{"compound": "HfTa2O6", "space_group": "P-3m1", "method": "MACE-MPA-0 (machine-learned potential)", "remark": "doubtful: it relaxed to a cell whose proportions differ from the given one's by over 8%", "Hill shear modulus [GPa]": 75.14, "polycrystalline Young's modulus (Hill) [GPa]": 207.7, "elastic modulus C11 [GPa]": 388.2, "elastic modulus C12 [GPa]": 218.6, "elastic modulus C13 [GPa]": 270.6, "elastic modulus C33 [GPa]": 342.0}
{"compound": "Ta₂NaKO₆", "space_group": "P4/mmm, no. 123", "method": "RPBE", "enthalpy of formation [eV/atom]": -2.59}
{"compound": "YLuO₃", "space_group": "P3m1, no. 156", "system": "biaxially strained by -1% in the (0001) plane", "method": "PET-OMat-S (machine-learned potential)", "energy difference ΔE with respect to the unstrained lattice [meV per atom]": 2.412, "mean in-plane stress σ_∥ (positive = tensile) [GPa]": -2.971}
{"compound": "Ga3AlO6", "space_group": "Cm", "system": "-1% biaxial strain in the (001) plane", "method": "PBEsol", "lattice parameter along the a axis [angstrom]": 12.03, "b-axis lattice constant [angstrom]": 2.976, "unit-cell parameter c [angstrom]": 5.809, "density [g cm⁻³]": 5.463, "average nearest-neighbour interatomic distance [angstrom]": 1.851, "minimum first-shell distance around Ga [angstrom]": 1.830}
{"compound": "B2 RuNb", "space_group": "Pm3̄m, no. 221", "method": "MACE-MPA-0 (machine-learned potential)", "remark": "without LO-TO splitting", "maximum zone-center phonon frequency (no LO-TO splitting) [cm^-1]": 115}
{"compound": "AuMnSi", "space_group": "F-43m", "method": "SevenNet-l3i5 (machine-learned potential)", "mean atomic volume [Å³ per atom]": 18.5}
{"compound": "cubic ZrBaO₃", "space_group": "Pm3̄m, no. 221", "measured": "smallest direct gap = 4.86 eV (cubic perovskite, UV-visible transmittance)", "method": "HSE06", "calculated smallest valence-to-conduction band gap at the same k-point [eV]": 4.957}
{"compound": "MgGeN2", "space_group": "P3m1", "system": "+2% biaxial strain in the (0001) plane", "measured": "MgGeN2 (Pna21): band gap = 4.28 eV (film, optical transmittance)", "method": "HSE06", "calculated smallest valence-to-conduction band gap at the same k-point [eV]": 1.189}